First-principles data

With DFT-r2SCAN, we obtain for the Hf-Co-Ga compound HfCoGa2 [Cmcm, no. 63] a cell volume per atom of 14.9 Å3/atom. In experiments on HfCoGa2 (I4mm), the volume is 15.17 Å³/atom (diffraction).